First-principles data

Sn (Cmcm) by optB88-vdW → volume per atom 36 Å³/atom; vs observed: Sn (I41/amd): volume 27.06 Å³/atom (298 K, diffraction)
Ca1 Mo1 O4, slab cut parallel to the (001) plane, thickness ≈ 8 Å, S substituted for the outermost O by PBE → E<sub>vac</sub> − E<sub>VBM</sub> 6.5 eV
Cd2Hg3ZnSe3Te3 (Cm) by PBEsol → volume per atom 30 Å³/atom
In1 Li1 Se2 (Pna2<sub>1</sub>) by PBE0@PBE → calculated minimum direct band gap 3.118 eV; vs observed: band gap 2.86 eV
Al2 Ni1 Rh1(110) surface (P4/mmm), film 8.4 angstroms in thickness by revPBE → electron work function 4.5 eV
B1 In1 N2 (Cm) by HSE06@PBE → calculated band-gap energy 1.3 eV
sellaite (MgF<sub>2</sub>), (100) face, film 9.3 angstroms in thickness by PET-MAD-S 1.6 (machine-learned potential) → surface energy per unit area 0.9 J m-2
CsSnF3 (Pm-3m) by HSE06@PBE → calculated band-gap energy 2.2 eV
ordered In<sub>0.5</sub>Al<sub>0.5</sub>N(11-20) surface (P3m1), film 8.3 angstroms in thickness by LDA → E<sub>vac</sub> − E<sub>VBM</sub> 5.5 eV
SiO2 (C2221), (110) surface, 12.9 Å film by PBE+D3(BJ) (remark: doubtful: it includes the strain energy of another functional's geometry) → surface energy per unit area 1.7 J m-2; vs observed: SiO2 (phase not stated): mean surface energy 0.2577 J/m² (powder, filler surface in air, sum of dispersion and polar components, gravimetric wetting measurement)
C4 Ti3 W1 (R-3m), P atom occupying a C lattice site (P<sub>C</sub>) (next to 3 Ti and 3 W), on 1 of 16 sublattice sites by PBEsol → density of states within about 0.4 eV of the Fermi energy 0.232 states/eV per atom
TiCu (P-6m2), (11-20) surface, 4.0 Å film by LDA → electron work function 3.5 eV
RbAsF6 (R-3) by HSE06@PBE → calculated band-gap energy 8.1 eV
Ba2 H6 Pt1(110) surface (Cmce), film 10.9 angstroms in thickness by PBEsol → E<sub>vac</sub> − E<sub>VBM</sub> 3.7 eV
O4 Ta1 Y1 (P2<sub>1</sub>) by r2SCAN (remark: doubtful: it includes the strain energy of another functional's geometry) → ΔE<sub>f</sub> -3.5 eV per atom; vs observed: O4 Ta1 Y1 (M' monoclinic, P2/c): formation enthalpy -2067 kJ/mol, or -3.571 eV/atom (powder, 298 K, oxide melt solution calorimetry with literature oxide enthalpies)
N1 Zr1(10-10) surface (P6<sub>3</sub>/mmc), film 11.0 angstroms in thickness by PBE (remark: doubtful: it includes the strain energy of another functional's geometry) → surface energy per unit area 1.6 J m-2